DFT results

DFT-r2SCAN predicts that Tl<sub>2</sub>Sc<sub>2</sub>Te<sub>3</sub>Se (R-3m) has a computed VBM–CBM gap of 0.35 eV.

r2SCAN, with independent particles predicts that Dy2YPbB (P4/mmm) has a 365 nm k value of the film of 3.25 and a n (film, λ = 365 nm) of 3.23.

DFT-HSE06 predicts that Li₂CuTaTe₂S₂ (#35) has a net spin moment of 0.00 μ_B/atom.

r2SCAN+rVV10 predicts that Li<sub>3</sub>Ti<sub>4</sub>NiPt<sub>3</sub>In<sub>3</sub>Sn (Cm) has a K<sub>0</sub> of 136 GPa.

DFT-r2SCAN gives CaAl<sub>2</sub>Si<sub>2</sub>As<sub>2</sub> (R-3m) a modulus of rigidity of 51 GPa and an elastic modulus of 124 GPa.

DFT-r2SCAN predicts that hafnium titanate (HfTiO<sub>4</sub>) (P-1) has a ρ<sub>calc</sub> of 7.40 g/cm3, an energy relative to the most stable decomposition products of 16 meV atom⁻¹ and an E<sub>coh</sub> of 7.28 eV/atom. In the lab, HfTiO4 (Pbcn) shows a density of 7.21 g/cm³.

r2SCAN+rVV10 gives VRhGe (F-43m) a K<sub>0</sub> of 191 GPa.

DFT-r2SCAN gives ScCoB<sub>2</sub> (Pnma) a heat of formation of -0.66 eV/atom.

the Bethe-Salpeter equation (on r2SCAN's bands) gives Sn(NH<sub>3</sub>)Br<sub>2</sub> (Cm) a BSE binding energy of the lowest singlet exciton of 0.526 eV, a first bright exciton energy above S<sub>1</sub> of 0.000 meV, an energy spacing from the lowest singlet exciton (S<sub>1</sub>) to the first nondark one of 0.000 meV, a first bright exciton's total oscillator strength of 5.28 per nm³, a first bright exciton's oscillator strength in its most strongly absorbed polarisation of 15.8 per nm³ and a singlet–triplet exchange splitting of the lowest exciton of 372.2 meV.

DD-RSH-CAM with spin-orbit coupling gives MgCd<sub>7</sub>Te<sub>8</sub> (F-43m) a computed VBM–CBM gap of 1.90 eV.

r2SCAN+rVV10 gives the (10-10) surface of TlIn2I3 (P-3m1) an E<sub>surf</sub> of 0.24 J/m2.

DFT-PBEsol predicts that the (1 1 1) face of Mg<sub>2</sub>RhAg (Fm-3m) has an E<sub>surf</sub> of 1.30 J/m2.

r2SCANh predicts that InTaO3 (R3m) has a heat of formation of -2.29 eV/atom.

DFT-r2SCAN gives tungsten(VI) oxide (WO<sub>3</sub>) (P6) a heat of formation of -2.31 eV/atom. As measured, WO3 (P21/c) has a formation enthalpy of -201.45 kcal/mol, or -2.1839 eV/atom (298 K, yellow form).

r2SCAN+rVV10 predicts that NdAsSe (Imm2) has a K<sub>0</sub> of 76 GPa.

r2SCAN+rVV10 predicts that TaW₂ReS₈ (Pmmn, No. 59) (temperature: 300) has a highest principal lattice thermal conductivity (LTC) at 300 K from an r2SCAN phonon BTE calculation of 110.32 W/mK, an isotope-pure κ<sub>ph</sub> at T = 300 K, averaged over directions (BTE, r2SCAN) of 83.80 W/mK, a Γ<sub>4ph</sub>/Γ<sub>total</sub> of heat-carrying phonons at 300 K (r2SCAN, BTE) of 4.6 %, a thermal-conductivity-weighted median phonon mean free path at 300 K from r2SCAN BTE calculations of 252.3 nm, a r2SCAN-BTE κ<sub>l</sub> ∥ a at 300 K of 110.32 W/mK and a lattice thermal conductivity along the b axis at 300 K (BTE, r2SCAN) of 3.52 W/mK.

DFT-r2SCAN predicts that La<sub>4</sub>LuBiV<sub>6</sub>O<sub>24</sub> (I-4m2) has a computed VBM–CBM gap of 3.45 eV.

DFT-HSE06 predicts that Zn<sub>2</sub>CoGa<sub>3</sub>O<sub>8</sub> (R-3m) has a computed VBM–CBM gap of 4.16 eV.

DFT-r2SCAN predicts that the (0 0 1) face of BaReOsB<sub>2</sub> (I-4m2) has an electron work function of 1.85 eV.

AMSET (on r2SCAN's bands) predicts that CdZn<sub>2</sub>Ge<sub>3</sub>As<sub>2</sub>P<sub>4</sub> (Fdd2) has an electron mobility in the photodiode of 2149.4 cm² V⁻¹ s⁻¹ and a μ<sub>h</sub> (photodiode) of 336.9 cm² V⁻¹ s⁻¹.

DFT-r2SCAN predicts that Ag<sub>2</sub>AsS<sub>3</sub> (Cm) has a heat of formation of -0.13 eV/atom.

HSEsol gives AgAu4I4Cl (I212121) an electronic dielectric constant of 4.27, a lowest zone-center optical phonon frequency of 12 cm^-1 and a highest zone-centre phonon wavenumber with the longitudinal-optical (LO) correction of 316 cm^-1.

DFT-r2SCAN gives LiNb6Ir (Pm-3) a modulus of rigidity of 73 GPa and an elastic modulus of 193 GPa.

TASK gives Mg<sub>3</sub>MoO<sub>6</sub> (R-3) a computed VBM–CBM gap of 3.17 eV.

phonons at Γ and the response to a field (r2SCAN+rVV10) gives Sn3Te2Se (Pnma) (temperature: 900, bands: hse06, carriers: electrons, doping: 19) a static relative permittivity supplied to AMSET of 36.3 and an effective PO phonon energy ħω_PO of 17 meV.

DFT-r2SCAN gives TlYS<sub>2</sub> (P-3m1) a ρ<sub>calc</sub> of 5.58 g/cm3 and an E<sub>coh</sub> of 4.72 eV/atom.

DFT-r2SCAN predicts that BaMg<sub>2</sub>Zn<sub>4</sub> (I4/mmm) has a ρ<sub>calc</sub> of 5.03 g/cm3, an energy relative to the most stable decomposition products of 42 meV atom⁻¹, an E<sub>coh</sub> of 1.78 eV/atom and a DOS(E<sub>F</sub>) of 0.27 per eV per atom.

DFT-r2SCAN predicts that LiBaC<sub>12</sub> (P6/mmm) has a heat of formation of -0.09 eV/atom.

G0W0@r2SCAN gives MoO3 (R3c) (gap: G0W0, wavelength: 193, thickness: 500) a computed G0W0 band gap used for the scissor correction of the spectrum of 3.92 eV. In experiments on MoO3 (orthorhombic alpha-MoO3, Pnma), the band gap is 3.2 eV.

G0W0@r2SCAN predicts that Sc<sub>2</sub>AsTe (P6<sub>3</sub>/mmc) (start: r²SCAN) has a G0W0 electron lifetime at 2 eV of 3.0 fs, an inelastic mean free path (IMFP) of 2 eV electrons from G₀W₀ of 0.7 nm, a hot-hole lifetime at 2 eV (G0W0) of 16.5 fs, a hot-hole inelastic mean free path λ<sub>h</sub> at 2 eV from one-shot GW of 7.5 nm and an inelastic mean free path (IMFP) of 5 eV electrons from G₀W₀ of 0.6 nm.

DFT-r2SCAN gives Y<sub>5</sub>Ge<sub>13</sub> (Cmme) (wavelength: 633, thickness: 10) a CIE b* of 3, a C* of 3, a planar-surface α<sub>s</sub> of 37 %, a visible light transmittance of a film 10 nm thick of 23 %, a bandwidth of hyperbolic dispersion of 0.00 eV and an absolute reflectance anisotropy between polarizations at 633 nm of 22 points.

r2SCAN, for the best-conducting or the mean polarisation predicts that Hf<sub>7</sub>Ni<sub>3</sub> (P6<sub>3</sub>mc) (remark: above a zero of ε1 at 1.19 eV that is too damped to count) has an E<sub>pl</sub> of the lowest plasmon mode (best-conducting or average polarization) of 16.41 eV.